Crystal & Space group & System & expt. & Functional & Result \\
\hline
3R-copper scandium oxide & - & - & volume 12.75 Å³/atom (diffraction) & r2SCANh & mean atomic volume 12.7 Å³/atom \\
TlSbSe2 & #2 & - & TlSbSe2 (monoclinic, P21): band gap 0.82 eV (single crystal) & HSE06 & calculated E_g^dir 1.42 eV \\
Mg2ThBr6 & P3m1 & - & - & r2SCAN+rVV10 & enthalpy of formation -1.69 eV atom⁻¹ \\
Mn2Co6H & #225 & - & - & r2SCAN & enthalpy of formation 0.05 eV atom⁻¹ \\
RbPdCrF6 & #216 & element: Pd & - & PBEsol+U+V & mean Hubbard parameter U from linear-response calculations 5.93 eV; mean extended Hubbard parameter V for metal–ligand pairs (linear response) 1.38 eV; d-orbital contribution to the valence band maximum from PBEsol+U+V 38 % \\
K2Mn3P3 & #44 & - & - & r2SCAN & lowest Drude plasma frequency in any crystal direction 0.37 eV; maximum plasma frequency over all directions 2.13 eV; root-mean-square band velocity at E_F 3.43 10⁵ m/s; bulk resistivity times mean free path, ρ_0λ 62.8 10⁻¹⁶ Ω m²; ρλ along the best axis 41.7 10⁻¹⁶ Ω m²; current spin polarisation (positive for majority spin) 98 % \\
ZrO2 (zirconium(IV) oxide) & #12 & - & ZrO2 (phase not stated): formation enthalpy -1090 kJ/mol (298 K) & r2SCAN & enthalpy of formation -3.65 eV atom⁻¹ \\
Li5CoO4 & #5 & - & - & r2SCAN & maximum atomic magnetic moment μ_max 2.66 Bohr magnetons; net magnetization 0.00 T; energy gain of the FM state over the most stable alternative spin configuration -34 meV per magnetic atom \\
Cs4TcAg3P4 & #215 & - & - & r2SCAN & calculated density 5.25 g/cm^3; cohesive energy 2.77 eV atom⁻¹ \\
Lu7Ru2Te2 & #44 & - & - & r2SCAN & G-modulus 35 GPa; Young's modulus of elasticity 92 GPa \\
KAcTe2 & #166 & - & - & r2SCAN+rVV10 & mean atomic volume 40.7 Å³/atom \\
ZnGaAsTe & #9 & - & - & HSE06 & calculated E_g^dir 1.64 eV \\
BeScSiO4(OH) & #14 & - & - & DD-r2SCANH & DD-r2SCANH minimum direct gap minus fundamental gap 0.04 eV \\
AcF3 (actinium(III) fluoride) & #194 & - & - & r2SCAN & net magnetic moment μ 0.00 μB per atom \\
TiOsSi & Ima2 & - & - & r2SCAN & mean atomic volume 14.2 Å³/atom \\
SrCa4Mg4In & P4/m & - & - & r2SCAN & enthalpy of formation -0.18 eV atom⁻¹ \\
K2FeVS4 & #93 & - & - & r2SCAN & enthalpy of formation -1.22 eV atom⁻¹ \\
Ba2B3O4F5 & #4 & - & - & r2SCAN & net magnetic moment μ 0.00 μB per atom \\
Ba2CrF6 & #64 & - & - & r2SCAN+U & calculated density 5.18 g/cm^3; decomposition energy (negative if stable) 34 meV/atom \\
Cs2AuTlGe4 & Pmmn & - & - & r2SCAN+rVV10 & net magnetic moment μ 0.00 μB per atom \\
Cd2MnOsO6 & #11 & - & - & r2SCAN & enthalpy of formation -1.41 eV atom⁻¹ \\
V2MoO8 & P1 & no spin & - & r2SCAN+rVV10 & enthalpy of formation -2.31 eV atom⁻¹ \\
MnTe (manganese monotelluride) & #129 & - & MnTe (NiAs type, P63/mmc): band gap 1.27 eV & HSE06 & calculated energy gap 2.63 eV \\
BaHf(PO4)2 & C2/m & - & - & DD-r2SCANH with spin-orbit coupling & DD-r2SCANH minimum direct gap minus fundamental gap 0.10 eV \\
Cs2Pt2CrS4 & #63 & - & - & PBE & maximum atomic magnetic moment μ_max 3.09 Bohr magnetons; net magnetization 0.00 T; energy gain of the FM state over the most stable alternative spin configuration -92 meV per magnetic atom \\
Zr4Rh7Si6 & #229 & - & - & r2SCAN & net magnetic moment μ 0.00 μB per atom \\
Ba3Ta2O8 & R-3m & - & - & PBE & net magnetic moment μ 0.00 μB per atom \\
BaHPO4·H2O & #1 & - & - & r2SCAN+rVV10 & net magnetic moment μ 0.00 μB per atom \\
BeMnAlO4 & #74 & - & - & r2SCAN+U & calculated density 4.21 g/cm^3; decomposition energy (negative if stable) 126 meV/atom \\
Ta3MoC4 & #221 & - & - & r2SCAN & mean atomic volume 10.9 Å³/atom \\
V3Ga2B4 & #187 & - & - & PBE & calculated density 5.75 g/cm^3; cohesive energy 5.76 eV atom⁻¹; D(E_F) 0.51 per eV per atom \\
GeH2Br2 (dibromogermane) & #15 & - & - & HSE06 & calculated energy gap 5.17 eV \\